Simulation summary

Within PET-MAD, by classical dynamics, Ti3GeC2 [P63/mmc, No. 194] (temperature: 1600) is found to have an average linear CTE (300–1600 K, MD with a universal MLIP) of 9.5 10⁻⁶/K. CuRuO4 [Cmmm, No. 65] was studied in HSE06 hybrid DFT, where its maximum local magnetic moment equals 0.73 μ_B, its μ0M equals 0.00 T and its lowest energy among non-FM spin configurations, referenced to FM equals -11 meV per magnetic atom. AlTi4Se4S4 [F-43m] was studied in r2SCAN meta-GGA, where its cell volume per atom equals 21.4 Å^3/atom. Within r2SCAN meta-GGA, ε-FeSi [P213, No. 198] is found to have a formation enthalpy of -0.27 eV/atom. In experiments on it, the formation enthalpy is -78 kJ/mol. Within r2SCAN+U, RbFeSi2O6 [C2/c] is found to have a bulk elastic modulus of 128 GPa. RbH3P2O6 [P-1, No. 2] was studied in r2SCAN+rVV10, where its bulk elastic modulus equals 25 GPa. The (0001) facet of PbBi6Te10 [R-3m, No. 166] was studied in r2SCAN+rVV10, where its valence band maximum below the vacuum level equals 5.26 eV. Within r2SCAN meta-GGA, TiS2 [P-3m1] is found to have a formation enthalpy of -1.50 eV/atom. As measured, it has a formation enthalpy of -407 kJ/mol (powder, thermochemical tables of Kubaschewski et al.). Within r2SCAN meta-GGA, CaNi2Zn3 [P6/mmm, No. 191] is found to have a net spin moment of 0.00 μ_B/atom. Within r2SCAN meta-GGA, ZnIn2SnO6 [R3, No. 146] is found to have a bulk elastic modulus of 166 GPa. Within r2SCAN meta-GGA, CaTaN2 [R-3m, No. 166] is found to have a shear modulus of 158 GPa and a Young's modulus of 381 GPa. Hf3GaC [Cmcm, No. 63] was studied in r2SCAN meta-GGA, where its formation enthalpy equals -0.77 eV/atom. The (11-20) surface of Sr3CaRhO6 [R-3c] was studied in r2SCAN meta-GGA, where its γ_surf equals 0.97 J/m². Within r2SCAN+U, BaSr2Y2Cu2PtO10 [Cm, No. 8] is found to have a formation enthalpy of -2.50 eV/atom. Within r2SCAN meta-GGA, the (103) surface of NdFe2Ge2 [I4/mmm] is found to have a work function φ of 3.87 eV. Sc4SbTe4 [I4/m, No. 87] was studied in r2SCAN meta-GGA, where its cell volume per atom equals 28.0 Å^3/atom.